Within GGA-PBEsol, N5Sc4Zr in I4/m, No. 87 (+1% (100) biaxial strain) is found to have a volume of 11.4 Å³ per atom. Within r²SCAN, Pd3Si4 in R-3m (-2.4% biaxial strain in the (0001) plane) is found to have a volume of 15.4 Å³ per atom. ordered GaP0.875Sb0.125 in I-42m, No. 121 was studied in HSE, where its volume equals 21.3 Å³ per atom. Within SevenNet-l3i5 (machine-learned potential), La6SnPb2 in Amm2 (remark: doubtful) is found to have a volume of 34.5 Å³ per atom. Within r²SCAN, ordered Ta0.5Nb0.5CoSi2 in P-4m2, No. 115 is found to have a volume of 13.2 Å³ per atom. Within MACE-MPA-0 (machine-learned potential), Ag4SiGeS6 in P1 is found to have a volume of 22.4 Å³ per atom. Ba3Sn5 in Cmcm (+1% biaxial strain in the (001) plane) was studied in PBEsol+D3, where its volume equals 33.6 Å³ per atom. Measurements on unstrained Ba3Sn5 (Cmcm) find a volume of 34.51 Å³/atom (diffraction). Within PET-OMat-S (machine-learned potential), Cd2CuV in P4/mmm, No. 123 (remark: not the ground state) is found to have a volume of 17.5 Å³ per atom. orthorhombic BCr2 (+3.6% (001) biaxial strain) was studied in GGA-PBEsol, where its volume equals 9.6 Å³ per atom. As measured, unstrained BCr2 (I4/mcm) has a volume of 9.67 Å³/atom (diffraction). Within GGA-PBEsol, CoFe2Pt3 in Cmmm, No. 65 (external pressure of 10 GPa) is found to have a volume of 12.8 Å³ per atom. Within CHGNet 0.3.0 (machine-learned potential), CoMn in P3m1, No. 156 (+1.2% (10-10) biaxial strain) is found to have a volume of 10.7 Å³ per atom. ordered Cd0.25Hg0.25Zn0.5Se in Pm, No. 6 was studied in SevenNet-l3i5+D3(BJ) (machine-learned potential), where its volume equals 25.7 Å³ per atom. B2CaPt6 in P6/mmm, No. 191 was studied in GGA-PBEsol, where its volume equals 16.1 Å³ per atom. SbTa5 in Cmmm, No. 65 (external pressure of 0.5 GPa) was studied in PET-MAD-S 1.6 (machine-learned potential), where its volume equals 18.2 Å³ per atom. Co3Ag2Cu in C2/m was studied in EAM (force field), where its volume equals 13.5 Å³ per atom. CoNiRu6 in Pm-3, No. 200 was studied in r²SCAN, where its volume equals 13.2 Å³ per atom. Within SevenNet-l3i5 (machine-learned potential), Nb in Fd-3m is found to have a volume of 19.1 Å³ per atom. When Nb (Im-3m) is measured, the volume is 17.98 Å³/atom (diffraction). Pd6SbTe2 in I4mm, No. 107 (external pressure of 2.5 GPa) was studied in GGA-PBEsol, where its volume equals 18.2 Å³ per atom. Within BEEF-vdW, BaNiO3 in P63mc (+2.25% biaxial strain in the (0001) plane) is found to have a volume of 14.4 Å³ per atom. In experiments on unstrained BaNiO3 (P63mc), the volume is 13.20 Å³/atom (diffraction). BaRhSnSr in R3m, No. 160 was studied in GGA-PBEsol, where its volume equals 38.1 Å³ per atom. GeSi5 in P2/c, No. 13 (+1% (001) biaxial strain) was studied in r²SCAN, where its volume equals 20.8 Å³ per atom. K4O5W in I4, No. 79 (-1% (110) biaxial strain) was studied in GGA-PBEsol, where its volume equals 17.3 Å³ per atom. Hf4RuN4 in I4/m was studied in MACE-MPA-0 (machine-learned potential), where its volume equals 12.5 Å³ per atom. 1T-NbSe2 in P-3m1, No. 164 was studied in r2SCAN+D3(BJ), where its volume equals 21.8 Å³ per atom. Experiment gives NbSe2 (P-6m2) a volume of 21.56 Å³/atom (diffraction). Within EAM (force field), Cu3Ni4 in I4/mmm, No. 139 (-1.5% (001) biaxial strain) is found to have a volume of 11.3 Å³ per atom. CuInSe2 in R-3m, No. 166 (+1.5% (0001) biaxial strain) was studied in HISS, where its volume equals 20.8 Å³ per atom. Experimentally, unstrained CuInSe2 (I-42d) has a volume of 24.24 Å³/atom (diffraction). NiAs-type NbS was studied in BLYP, where its volume equals 16.8 Å³ per atom. In the lab, NbS (P63/mmc) shows a volume of 15.42 Å³/atom (diffraction). Within MACE-MPA-0 (machine-learned potential), Ge2Si7Sn5 in R3m, No. 160 is found to have a volume of 25.8 Å³ per atom. BaCa2Sn in Cmcm, No. 63 (+0.8% (001) biaxial strain) was studied in GGA-PBEsol, where its volume equals 38.4 Å³ per atom. Within HSE06+D3, C7H8N4Te in P21, No. 4 (external pressure of 3 GPa) is found to have a volume of 9.2 Å³ per atom. F8InLi2Ni in Cmmm, No. 65 (external pressure of 3 GPa) was studied in r²SCAN, where its volume equals 10.6 Å³ per atom. Within GGA-PBEsol, Co7Mn in Im-3m, No. 229 is found to have a volume of 10.8 Å³ per atom.